DFT results

crystal; space group; case; functional; result; lab value
CoNiAl2; Pmc21; (010) surface, 4.9 Å film; GGA-PBEsol; calculated band gap 0.00 eV; -
cuprite Cu₂O; -; -; GGA-PBEsol; volume 12.8 Å³ per atom; volume 12.97 Å³/atom (diffraction)
SrCa intermetallic; P4/mmm, no. 123; -; GGA-PBEsol; density of states within about 0.4 eV of the Fermi level 1.249 states/eV per atom; -
scandium indium nitride ScInN₂; P2/m, no. 10; -; r2SCAN meta-GGA; mean distance from Sc to its 6 nearest neighbours 2.271 Å; -